formula & symmetry & system & measured & theory & remark & result \\
\hline
NbW2ReS8 & Pmm2 & Mo substituting for W (site 2 of 2), 1 in 4 & - & GFN1-xTB (tight binding) & doubtful: it relaxed to a cell whose proportions differ from the given one's by over 8% & DOS near E_F (about ±0.4 eV) 0.485 states/eV per atom \\
NbTaC₂ & P3m1 & Hᵢ× center, supercell size: 36 atoms & - & GGA-PBE & - & maximum atomic displacement in the host lattice 0.069 Å \\
Al₃Ru₂Co & P3̄m1 & - & - & AM05 & doubtful & DOS near E_F (about ±0.4 eV) 0.619 states/eV per atom \\
GaInSe₂ & R3m & 2D sheet, 2-layer-thick film & - & r²SCAN & doubtful & electron affinity (EA) 4.65 eV \\
FeCo (1 0 0) surface & Cmmm & film thickness 5.6 Å & - & GGA-PBE & - & total magnetic moment per atom 2.34 Bohr magnetons per atom \\
Zn₇MgO₈ & Pm & - & - & GGA-PBE & - & cell parameter a 7.766 Å; cell parameter along the b axis 3.293 Å; lattice constant c 7.766 Å \\
2H-WSSe & P6₃mc & 2D sheet, 2-layer-thick film & - & HSE & doubtful & electron affinity (EA) 3.16 eV \\
rock-salt lead telluride & - & Sb_Pb center, x_Sb = 25% & - & GGA-PBE & doubtful & net spin magnetization integrated over the cell 0.154 μ_B; maximum spin magnetic moment on a single atom 0.048 μ_B \\
GeSi₃O₈ & Cmmm & V_Si× center (site 2 of 2), supercell size: 24 atoms & - & GGA-PBEsol & doubtful: the moment doesn't fit the electron count, so bands are partly filled on this k-mesh & net spin magnetization integrated over the cell 3.063 μ_B; maximum spin magnetic moment on a single atom 0.476 μ_B \\
Na3As-type rubidium antimonide & - & Sn_Sb center, 1 of 6 replaced & - & PET-OMat-S (machine-learned potential) & - & substitution energy E_sub 1.43 eV \\
Al₄GaYN₆ & Cm & Nᵢ× center, supercell size: 36 atoms & - & GGA-PBEsol & - & net spin magnetization integrated over the cell 1 μ_B; maximum spin magnetic moment on a single atom 0.358 μ_B \\
NbTaLi₂O₆ & R3 & V_Ta× center, relative to the pure elements, supercell of 40 atoms & - & MACE-MPA-0 (machine-learned potential) & - & defect formation energy 17.28 eV \\
yttria (0001) surface & R3̄c & film thickness 10.1 Å & - & GGA-PBE & - & mean nearest-neighbour distance 2.170 Å; film thickness t from the outermost nuclear positions 8.692 Å; shortest interatomic distance 2.063 Å \\
CoCu2 & C2/m & - & - & EAM (force field) & - & compression modulus 131 GPa \\
Al₆Ag (1 0 0) surface & C2/m & film thickness 13.0 Å & - & GGA-PBEsol & - & DOS near E_F (about ±0.2 eV) 0.432 states/eV per atom \\
Ti₂PbSrO₆ & Pmm2 & N_O center (site 2 of 4), x_N = 8.33% & Pb0.5Sr0.5TiO3 (alloy): optical gap 3.55 eV (film) & HSEsol & doubtful & theoretical width of the largest electronic gap close to E_F 1.242 eV \\
Pt₃NaB & P6/mmm & V_B× center, relative to the pure elements, supercell of 30 atoms & - & r2SCAN+D3(BJ)-ATM & - & defect formation energy 1.85 eV \\
rhombohedral LAO & - & - & volume 10.85 Å³/atom (diffraction) & GGA-PBEsol & - & V/N 10.8 Å³ per atom \\
AlInS₃ & R32 & - & - & GGA-PBEsol & - & formation enthalpy -0.83 eV/atom \\
Al₂ScN₃ & P6₃mc & C_N center (next to 3 Al and 1 Sc), x_C = 4.17% & - & r²SCAN & doubtful & maximum spin magnetic moment on a single atom 0.429 μ_B \\
magnesium oxide (0 0 1) surface & Fm3̄m & film thickness 8.3 Å & surface energy 1.2 J/m² ((001) face, extrapolated to 0 K) & rigid-ion Morse (force field) & - & surface energy γ 1.11 J m⁻² \\
rhodium metal & Fm3̄m & - & a = 3.804 Å (fcc) & GGA-PBEsol & - & cell parameter a 3.783 Å \\
SnPbSeTe (112̄0) surface & R3m & film thickness 6.6 Å & - & GGA-PBEsol & - & theoretical VBM–CBM gap 0.33 eV \\
B₈AsP₃Sb₄ & I4̄m2 & - & - & GGA-PBEsol & - & hole effective mass (harmonic mean over directions) 0.248 m0; formation energy referenced to the P4̄m2 phases of B₂AsSb and B₂PSb 2.885 meV/atom \\
CuPt-ordered Ga₂PAs (112̄0) surface & R3m & film thickness 8.0 Å & - & revPBE & - & surface energy γ 0.52 J m⁻² \\
Cd₅MgS₃Se₃ & P3m1 & Hᵢ× center, relative to the pure elements, supercell of 36 atoms & - & GGA-PBE & - & defect formation energy 1.60 eV \\
SnMg₂SiN₄ & Pc & - & - & GGA-PBEsol & - & formation enthalpy -0.81 eV/atom \\
PdNa₂C₂ & P3̄m1 & Ga_C center, at a (0001) biaxial strain of -2% (ordered structure's axes), site fraction 1/12 & - & GGA-PBEsol & - & theoretical HOMO-LUMO gap 0.000 eV \\
AlCoRu & I4mm & - & - & GGA-PBEsol & - & shear sound speed (polycrystalline) 3.544 km s⁻¹; elastic Debye temperature θ_D 509.1 K \\
CoIrSi4 & P4/mmm & (101) surface, 12.8 Å film & - & vdW-DF & - & theoretical VBM–CBM gap 0.00 eV \\
InMo₃Te₃ (0001) surface & P6₃/m & film thickness 6.8 Å & - & GGA-PBEsol & - & mean nearest-neighbour distance 2.748 Å; film thickness t from the outermost nuclear positions 4.720 Å; shortest interatomic distance 2.446 Å \\
Ru₂SrAs₂ (1 0 0) surface & I4/mmm & film thickness 8.3 Å & - & GGA-PBE & - & work function 3.65 eV \\